First-principles data

ScSb3SeTe5 (Cm) by PBE+D3(BJ) → lattice parameter along the a axis 14.40 Å, b 4.095 Å, c lattice constant 9.934 Å, density 6.417 g/cc, average nearest-neighbor distance ⟨d_NN⟩ 2.864 Å, cell angle beta (conventional cell) 94.95 °
Cs2SnI6 double perovskite by DFT (PBE) → lattice parameter along the a axis 12.05 Å, density 4.353 g/cc, average nearest-neighbor distance ⟨d_NN⟩ 3.211 Å, shortest interatomic contact 2.912 Å [measured: a = 11.653 Å (powder, diffraction)]
TaWCN (Pmm2) by r2SCAN meta-GGA → lattice parameter along the a axis 2.860 Å, b 2.937 Å, c lattice constant 5.079 Å
CoPtSi2, (010)-oriented slab, about 12 Å thick (on the ordered crystal's own axes) by DFT (PBEsol) → lattice parameter along the a axis 3.361 Å, b 5.272 Å, average nearest-neighbor distance ⟨d_NN⟩ 2.278 Å, thickness between the outermost atoms 10.51 Å
TaVO4 (Cmmm), point defect Cl_O (next to 1 Ta and 2 V), 25% Cl by DFT (PBEsol) → lattice parameter along the a axis 7.720 Å, b 6.602 Å, c lattice constant 3.046 Å, average of the 3 shortest interatomic distances from the doping site 2.474 Å, relative change in mean atomic volume 19.03 %
TaMoN (P4/nmm) by DFT (PBE) → lattice parameter along the a axis 3.095 Å, c lattice constant 7.839 Å, density 12.87 g/cc, average nearest-neighbor distance ⟨d_NN⟩ 2.194 Å, shortest interatomic contact 2.185 Å [measured: a = 3.081, c = 7.8 Å (Z phase, filled θ-CuTi type)]
trigonal Se (P3221), Sb substituting for Se, 3.7% Sb by PBE+D3(BJ) → lattice parameter along the a axis 4.117 Å, c lattice constant 5.170 Å, average of the 2 shortest interatomic distances from the doping site 2.674 Å, relative change in mean atomic volume 3.303 %
Mg6SbAs3 (Cm) by r2SCAN meta-GGA → lattice parameter along the a axis 15.55 Å, b 4.279 Å, c lattice constant 7.642 Å
CaAl2Ge2 (P-3m1) by DFT (PBE) → lattice parameter along the a axis 4.215 Å, c lattice constant 7.165 Å [measured: a = 4.175, c = 7.173 Å (powder, X-ray diffraction)]
Cd2SnO4 (Pbam) by DFT (PBE) → lattice parameter along the a axis 5.645 Å, b 10.11 Å, c lattice constant 3.241 Å [measured: a = 5.546, b = 9.888, c = 3.193 Å (diffraction, on the paper's own axes)]
Zn5SSe2Te2 (Imm2), point defect Ga_Zn (site 1 of 5), 20% Ga by r2SCAN meta-GGA → lattice parameter along the a axis 4.413 Å, b 4.099 Å, c lattice constant 27.43 Å, average of the 4 shortest interatomic distances from the doping site 2.475 Å, relative change in mean atomic volume 2.161 %
GeSi7 (R3m), Al substituting for Ge, 1 in 4 by DFT (PBEsol) → lattice parameter along the a axis 3.861 Å, c lattice constant 38.03 Å, average of the 4 shortest interatomic distances from the doping site 2.418 Å, relative change in mean atomic volume 0.497 %